Calculated properties

Within PBE0@PBE, the Ca4SiGe (101) surface (P4/mmm) (16.4 Å film) is found to have a computed direct gap E_g,dir of 1.832 eV. Within PW91, the (0001) surface of ilmenite-type ZnTiO3 (R-3) (9.2 Å film) is found to have a computed direct gap E_g,dir of 3.193 eV. In the lab, bulk ZnTiO3 (R-3) shows a band gap of 3.1 eV. the K6Cl5Br (110) surface (P2/m) (11.8 Å film) was studied in PBE+D3, where its computed direct gap E_g,dir equals 3.210 eV. BiNaSSe (R3m) was studied in PBEsol, where its computed direct gap E_g,dir equals 1.419 eV. A (100) slab of indium gallium phosphide (InGaP2) (Pmn2_1) (8.0 Å film) was studied in HSEsol, where its computed direct gap E_g,dir equals 2.601 eV. When bulk Ga0.5In0.5P (alloy, F-43m) is measured, the band gap is 1.9 eV (298 K, direct, random alloy (disordered Ga/In)). Within PBE+D3(BJ), a 2D sheet of rhombohedral Bi2Se3 (3 layers) is found to have a computed direct gap E_g,dir of 0.392 eV. Experimentally, Bi2Se3 (tetradymite-type, 6 quintuple layers, R-3m) has an optical gap of 0.5 eV (few layers, film, 6 layers, optical absorption). Within PBE, the monoclinic NbAlO4 (001) surface (18.7 Å film) is found to have a computed direct gap E_g,dir of 3.282 eV. Within HSE06@PBE, a 2D sheet of magnesium mercury iodide (MgHgI4) (P2_1/m) (1 layer) is found to have a computed direct gap E_g,dir of 3.008 eV. the Li3PS2Se2 (110) surface (Fmm2) (14.4 Å film) was studied in PBE, where its computed direct gap E_g,dir equals 2.149 eV. Within revPBE+D3(BJ), a (11-20) slab of gallium aluminum antimonide (GaAlSb2) (R3m) (8.7 Å film) is found to have a computed direct gap E_g,dir of 1.130 eV. Within PBE0@PBE, the CaC2-II (010) surface (C2/c) (6.1 Å film) is found to have a computed direct gap E_g,dir of 4.091 eV. InGaZnO4 (R3m) was studied in PBE0+D3(BJ)-ATM, where its computed direct gap E_g,dir equals 3.846 eV. Measurements on InGaZnO4 (R-3m) find a band gap of 3.5 eV (single crystal).